Calculated properties

Calculations on LiNaO3Ti (C2/m) with HSE06 yield a computed least direct gap of 4.96 eV and a density of 3.52 g/cm³.
Calculations on CdI2-type vanadium(II) bromide (P-3m1) with r2SCAN yield a computed band gap of 2.3 eV.
With r2SCAN, we obtain for InY2 (P6_3/mmc) a volume of 28 Å³/atom. In experiments on it, the volume is 28.26 Å³/atom (diffraction).
Calculations on As2CdHg2 (Fdd2) with the learned potential PET-MAD, at its own relaxed structure and not DFT's yield a volume in a learned potential, at its own relaxed structure of 30.38 Å³ per atom, a formation energy in a learned potential, at its own relaxed structures of -0.045 eV per atom and an energy above rivals in a learned potential, at its own relaxed structures of 37 meV per atom.
With r2SCAN+D4, we obtain for GeSSe (Pm) a computed band gap of 0.7 eV.
With HSE06, we obtain for BeCLi2 (P6_3/mmc) a computed band gap of 0.0 eV.
Calculations on Li2NiF6 (P42/mnm) with r2SCAN yield a density of 3.50 g/cm³, an energy above competing phases of 9 meV/atom and a cohesive energy of 3.88 eV/atom.
With r2SCANh, we obtain for ordered Mg0.2Cd0.8O (I-4) a volume of 15 Å³/atom.
Calculations on LiOsSi (P4/nmm) with r2SCAN yield a density of 7.24 g/cm³, a cohesive energy of 4.98 eV/atom and a states at Fermi level of 0.472 per eV per atom.
Calculations on ordered SrSe0.25S0.75 (C2/m) with AFQMC on cohesion (against r2SCAN+rVV10) yield a correction by AFQMC to the cohesive energy of -0.18 eV per atom.
With r2SCAN, we obtain for CN4Si2 (Aea2) a density of 2.24 g/cm³, an energy above competing phases of 84 meV/atom and a cohesive energy of 5.92 eV/atom.
With r2SCAN, we obtain for Ca4Gd3I17 (P1) a computed band gap of 1.8 eV.
With r2SCAN+rVV10, we obtain for BeF2O5P2 (C2/c) a density of 2.68 g/cm³, an energy above competing phases of -7 meV/atom and a cohesive energy of 5.36 eV/atom.
Calculations on Hf2Pd (I4/mcm) with PBE yield a volume of 20 Å³/atom. When Hf2Pd (I4/mmm) is measured, the volume is 19.48 Å³/atom (diffraction).
With r2SCAN, we obtain for Ca3MgSn2 (I-42d) a formation energy of -0.6 eV/atom.
Calculations on C5Ta2WZr2 (P6_3/mmc) with r2SCAN yield a formation energy of -0.7 eV/atom.